Simulation summary

GeSiO$_{4}$ in C2, with the lattice vectors of SnSiO$_{4}$ | HSE06@PBE | calculated lowest direct bandgap 6.007 eV
ZrSiO$_{4}$ (zirconium(IV) silicate) in Cmmm | PET-OMAD-S (machine-learned potential) | volume 10.3 Å³ per atom; vs lab value: ZrSiO4 (I41/amd): volume 10.90 Å³/atom (diffraction)
In$_{2}$Al$_{4}$NP$_{5}$ in Cm, uniaxial [100] strain of +1.5%, laterally clamped | r2SCAN meta-GGA | calculated VBM–CBM gap 0.24 eV
delta-WN in P-6m2, on the lattice of WC | DFT (PBEsol) | lowest Γ-point phonon frequency excluding acoustic modes (imaginary reported as negative) 457.3 cm⁻¹
rutile TiO2 in P42/mnm, +3% uniaxial strain along [001] | DFT (PBEsol) | E$_{strain}$ 10.37 meV atom⁻¹ | tension-positive uniaxial stress 10.56 GPa
MgAl$_{2}$HfO$_{6}$ in I$\bar{4}$2m | DFT (PBEsol) | volume 9.3 Å³ per atom
Mn$_{4}$N (tetramanganese nitride) in Pm$\bar{3}$m | DFT (PBE) (remark: doubtful) | magnetic moment 0.29 μB per atom; vs lab value: saturation moment per atom 0.234 μB (4.2 K, ferromagnetic component, neutron diffraction)
TaWS$_{4}$, freestanding sheet, +3.6% equibiaxial in-plane strain | optB88-vdW (remark: without LO-TO splitting) | highest-frequency Γ mode without LO–TO splitting 388 cm⁻¹
Ge (germanium) | DFT (PBE) | density of states N(E) averaged over approximately E$_{F}$ ± 0.2 eV 0.028 states/eV per atom
CoNi3Al4 in R3 | MS2 | density of states N(E) averaged over approximately E$_{F}$ ± 0.2 eV 0.635 states/eV per atom
Sr$_{2}$HfZrO$_{6}$ in P4/mmm | SevenNet-0 (machine-learned potential) | volume 14.5 Å³ per atom
TaIrO$_{4}$ in P2$_{1}$/c | MACE-MPA-0 (machine-learned potential) (remark: without LO-TO splitting) | highest-frequency Γ mode without LO–TO splitting 678 cm⁻¹
Mg2Sc2AlGaO8 in Pm, +1.6% uniaxial strain along [100] | DFT-LDA | E$_{strain}$ 1.570 meV atom⁻¹ | tension-positive uniaxial stress 3.102 GPa
BaYAs in I4/mmm, (110) biaxial strain, ε = -2% | PET-OMAD-S (machine-learned potential) | E$_{strain}$ 10.47 meV atom⁻¹ | mean biaxial stress (tension positive) -3.122 GPa
TaNb$_{3}$S$_{8}$ in R3m | TPSS | calculated VBM–CBM gap 0.00 eV
Cu$_{2}$WS$_{4}$ (copper tungsten sulfide), freestanding sheet | HSEsol | calculated VBM–CBM gap 2.58 eV